ordered Ta<sub>0.5</sub>Nb<sub>0.5</sub>C (P4/mmm, #123), (1+1) SL / r²SCAN / product of resistivity and electron mean free path along the c direction 7.167 10⁻¹⁶ Ω m²
cubic Ag2O (Pn-3m), at 12 GPa / PBEsol (remark: without LO-TO splitting) / highest optical phonon frequency at Γ 670 1/cm; vs observed: Ag2O (Pn-3m) at ambient pressure: highest zone-centre phonon 540 cm⁻¹ (powder, 300 K, far-infrared absorption)
GaBP2 (P3m1) / PET-MAD-S 1.6 (machine-learned potential) / minimum optical phonon frequency ω<sub>min</sub> at the Γ point (imaginary modes negative) 134.2 1/cm
B2 CoAl (Pm-3m, #221), under biaxial strain of +2.25% in the (111) plane / BLYP / atomic volume 12.3 Å³/atom
Al<sub>3</sub>NP<sub>2</sub> (P3m1, #156), under biaxial strain of +0.8% in the (11-20) plane / PET-OMat-S (machine-learned potential) / strain-induced change in total energy 1.315 meV per atom / half-trace of the in-plane stress tensor (compression negative) 1.517 GPa
MgHgZnTe3 (P3m1) / PET-OMAD-S (machine-learned potential) / K<sub>0</sub> 40 GPa
Li (Fm-3m, #225) / PBEsol / electronic density of states near the Fermi level (within about 0.4 eV) 0.494 states/eV per atom / Voigt–Reuss–Hill shear modulus 5.43 GPa / VRH Young's modulus 14.44 GPa / C<sub>11</sub> 16.12 GPa / C<sub>12</sub> 12.97 GPa / C<sub>44</sub> 11.62 GPa; vs observed: Li (bcc, Im-3m): shear modulus 4.23 GPa, Young's modulus 11.7 GPa
zincite (ZnO), under biaxial strain of -2.25% in the (0001) plane / GW (G0W0@PBE) / calculated minimum direct band gap 2.001 eV; vs observed: unstrained ZnO (wurtzite, P63mc): band gap 3.2 eV
cubic BAs (F-43m) / PBE / Poisson's ratio from the Hill-averaged bulk and shear moduli 0.140 / empirically estimated Vickers hardness 18.86 GPa / longitudinal sound velocity v<sub>l</sub> (polycrystalline) 7.653 km/s / S-wave velocity of the polycrystalline material 4.951 km/s / Θ<sub>D</sub> (elastic) 671.6 K; vs observed: Poisson's ratio 0.22 (cubic), microindentation hardness 19 GPa, Debye temperature 800 K (zincblende)
hcp Hf (P6<sub>3</sub>/mmc, #194), pressurized to 6 GPa / PBEsol / unit-cell parameter a 3.102 Å / lattice parameter c 4.926 Å / ρ 14.44 g/cm³ / average nearest-neighbor distance 3.045 Å / distance from hafnium to the closest atom in its first coordination shell 3.045 Å / first-shell Hf bond distance (max.) 3.102 Å; vs observed: Hf (HCP, P63/mmc) at ambient pressure: a = 3.188, c = 5.042 Å; Hf (hcp, P63/mmc) at ambient pressure: density 13.1 g/cm³ (293 K)
rhombohedral LaAlO<sub>3</sub> (R-3c, #167), pressurized to 4.5 GPa / PBEsol / (V − V<sub>0</sub>)/V<sub>0</sub> -2.163 %
MgSb2 (I4/mcm) / PBEsol / ΔE<sub>f</sub> -0.06 eV/atom